First-principles data

Crystal & Space group & Theory & Result & lab value \\
\hline
Pt3CuAl & Cmmm & DFT-r2SCAN & mean atomic volume 14.2 A^3/atom & - \\
CaZrMoP3O12 & R3c, No. 161 & r2SCAN+U & mean atomic volume 14.0 A^3/atom & - \\
alpha-W2ZrO8 & - & DFT-HSE06 & calculated band-gap energy 5.21 eV & band gap 4.0 eV \\
AlAgPr & Pnma, No. 62 & DFT-r2SCAN & calculated density 6.57 g/cm3; formation energy with respect to competing phases 33 meV/atom; DOS at EF 0.85 per eV per atom & - \\